compound  symmetry  case  functional  remark  result  measured
MoPt3  R-3m  -  EAM (force field)  -  VRH shear modulus G 45.07 GPa; Young's modulus (Voigt–Reuss–Hill average) 127.0 GPa; elastic constant C11 317.8 GPa; elastic constant C12 202.5 GPa; elastic constant C13 183.2 GPa; elastic constant C33 324.0 GPa  -
BeHg3S4  P-43m  -  TPSSh  -  theoretical smallest direct gap 1.268 eV  -
Cd7Se6Te  C2/m  -  PET-OMat-S (machine-learned potential)  -  lowest optical phonon frequency at Γ (imaginary shown as negative) -40.29 cm⁻¹  -
AlCaInSe4  I-4  +1% isotropic strain within the (100) plane  HSE06  -  lattice constant c 9.597 angstrom; ρ_calc 3.903 g/cm^3; ⟨dNN⟩ 2.490 angstrom; d_min(In–first shell) 2.589 angstrom; maximum distance from In to its first-shell neighbors 2.592 angstrom; strain perpendicular to the (100) plane -0.783 %  -
CdN2V3  P63/mmc  -  SevenNet-0 (machine-learned potential)  without LO-TO splitting  top zone-centre optical mode 498 cm⁻¹  -
ordered Rb2Te0.5S0.5Se2  Cm  +1.6% isotropic strain within the (100) plane  MACE-MPA-0 (machine-learned potential)  -  average volume per atom 38 Å³/atom  -
AlNi3Pd3Pt  C2/c  -  r²SCAN  -  DOS within ~0.4 eV of EF 0.763 states/eV per atom; spin polarization around the Fermi energy -53.69 %; maximum spin magnetic moment on a single atom 0.763 μB  -
BeHg4Se5  I-4  -1.6% biaxial strain in the (100) plane  HSE06  -  theoretical smallest direct gap 0.574 eV  -
ordered Mg0.4Zn0.6S0.4Te0.6  R3m  uniaxial strain ∥ [1-100]: -3%  HSE06  -  theoretical E_gap 1.5 eV  -
ordered CdS0.25Se0.5Te0.25  P-4m2  -  PBE0-1/3  -  theoretical E_gap 2.6 eV  -
Sr3V2O8 (strontium orthovanadate)  R-3m  uniaxial strain ∥ [1-100]: +1.5%  MACE-MPA-0 (machine-learned potential)  -  average volume per atom 15 Å³/atom  unstrained Sr3V2O8 (R-3m): volume 14.10 Å³/atom (diffraction)
ordered Mg0.25Hg0.75Te  P-43m  -  r²SCAN  -  VRH shear modulus G 13.74 GPa; Young's modulus (Voigt–Reuss–Hill average) 36.91 GPa; elastic constant C11 50.06 GPa; elastic constant C12 33.98 GPa; elastic constant C44 19.66 GPa  -
C6H6N2O2Te  P-1  +2% isotropic strain within the (001) plane  r2SCAN+D3(BJ)  -  average volume per atom 12 Å³/atom  -
S4SnW  P-6m2  -  PBEsol0  -  theoretical E_gap 1.0 eV  -
BGa3N8Y4  P3m1  -  PET-OMat-S (machine-learned potential)  -  lowest optical phonon frequency at Γ (imaginary shown as negative) -327.4 cm⁻¹  -
AgCuHf2K2S6  Amm2  -  GAM  -  median optical transition energy E_med 5.025 eV  -
ordered In0.625Al0.375P0.5Sb0.5  R3m  -  HSEsol  -  theoretical smallest direct gap 0.241 eV  -
Au2BiPd2Sn  Cmcm  -  PBEsol  -  DOS within ~0.4 eV of EF 0.461 states/eV per atom  -
In2Al2SeS3  C2/m  -  PBEsol  -  average volume per atom 26 Å³/atom  -
LiNOSn  Pmmn  -  PBEsol  -  average volume per atom 11 Å³/atom  -
SrMnSO6  P312  -  SevenNet-l3i5 (machine-learned potential)  -  K0 100 GPa  -
FeLuO6Sr2  Fm-3m  -  r2SCAN50  -  maximum spin magnetic moment on a single atom 3.541 μB  -
Ca4SnTe5  I4/mmm  pressurized to 1.5 GPa  PBEsol  doubtful  average electron effective mass 0.12 m_0  -
Au2MgMn  Fm-3m  -  WC  -  average volume per atom 17 Å³/atom  -